- MgAl (Pm-3m, cubic): MACE-MPA-0 (machine-learned potential) E_f 0.06 eV per atom
- SiC (Pmm2, orthorhombic): GFN1-xTB (tight binding) average volume per atom 11.4 Å³/atom; vs measured: SiC (R3m): volume 10.33 Å³/atom (diffraction)
- Ba3Y2S6 (I4/mmm, tetragonal): PBE theoretical direct band gap 1.678 eV
- PdCuAuSn (Pmm2, orthorhombic), -1.2% (100) biaxial strain: r2SCAN unit cell dimension a 4.573 Å, lattice parameter b 5.918 Å, cell length c 4.794 Å, density ρ 12.43 g/cm3, average distance from each atom to its closest neighbor 2.735 Å, shortest Pd–X distance (X in the first shell) 2.726 Å
- NaLaZn2Cd2P4 (Pm, monoclinic), ε_[010] = +1%, uniaxial: HSE06@PBE theoretical band gap 1.26 eV
- BaTi2SnO6 (Fm-3m, cubic): SevenNet-0 (machine-learned potential) E_f -2.67 eV per atom
- ZrH4 (C2/c, monoclinic): r2SCAN (remark: doubtful: it includes the strain energy of another functional's geometry) E_f 0.56 eV per atom
- MnFeNiAl (F-43m, cubic): SCAN maximum spin magnetic moment on a single atom 2.921 Bohr magnetons
- B2 IrAl (Pm-3m, cubic): revPBE average Fermi velocity 4.324 10⁵ m/s, Voigt–Reuss–Hill shear modulus 90.56 GPa, VRH Young's modulus 239.8 GPa, stiffness matrix element C11 300.1 GPa, stiffness matrix element C12 190.8 GPa, stiffness matrix element C44 127.0 GPa
- LaBiAl2O6 (R32, rhombohedral): RPBE E_f -2.54 eV per atom
- HfTiMoS6, two-dimensional (2D) nanosheet, lattice parameters set to HfSnMoS6 values: HSE06 magnetic moment 0.22 μ_B/atom
- Sc3B5N8 (P3m1, trigonal): PBE+D3(BJ) average volume per atom 10.0 Å³/atom
- ordered Ta0.25Nb0.75C (P-6m2, hexagonal), +2.4% equibiaxial strain in (0001), other strain components zero: optB86b-vdW (remark: doubtful) near-Fermi-level density of states (DOS, window half-width ≈ 0.2 eV) 0.492 states/eV per atom
- ordered Mg0.5Cd0.5CuO2 (Pm, monoclinic), [010]–[100] shear strain: +1.2%: PBE magnetic moment 0.19 μ_B/atom
- CoNi4Si10 (C2/m), +1% biaxial strain in the (001) plane: MACE-MPA-0 (machine-learned potential) average volume per atom 13.4 Å³/atom
- NaCaBO3 (C2/c, monoclinic): PBEsol average volume per atom 12.3 Å³/atom
- ordered Ta0.5Nb0.5As0.5P0.5 (Pmm2, orthorhombic), ε_[010] = +0.8%, uniaxial: PET-OMAD-S (machine-learned potential) average volume per atom 16.4 Å³/atom
- WSi2 (P6/mmm, hexagonal): MACE-MPA-0 (machine-learned potential) average volume per atom 13.8 Å³/atom; vs measured: WSi2 (I4/mmm): volume 13.48 Å³/atom (diffraction)
- WMoS2Se2 (P-6m2), +0.5% uniaxial strain along [1-100]: LDA electron effective mass m* 0.61 m0
- Ba2SnTiO6 (Amm2, orthorhombic), +1.5% axial strain along [001] at fixed cross-section: r2SCAN theoretical band gap 2.75 eV
- CoFe (P-6m2, hexagonal), ε_[0001] = +2%, uniaxial: LDA (remark: doubtful) near-Fermi-level density of states (DOS, window half-width ≈ 0.2 eV) 1.890 states/eV per atom, average Fermi velocity 2.447 10⁵ m/s, E_strained − E_unstrained 6.991 meV atom⁻¹, σ (uniaxial, tension positive) 10.17 GPa
- Mg4HfSnO8 (C2/m, monoclinic): PBEsol average volume per atom 11.6 Å³/atom
- B2 NiAl (Pm-3m, cubic): PW91 near-Fermi-level density of states (DOS, window half-width ≈ 0.2 eV) 0.423 states/eV per atom, average Fermi velocity 6.952 10⁵ m/s
- α-Fe: RPBE magnetic moment 2.22 μ_B/atom; vs measured: saturation moment per atom 2.22 μB (ground state)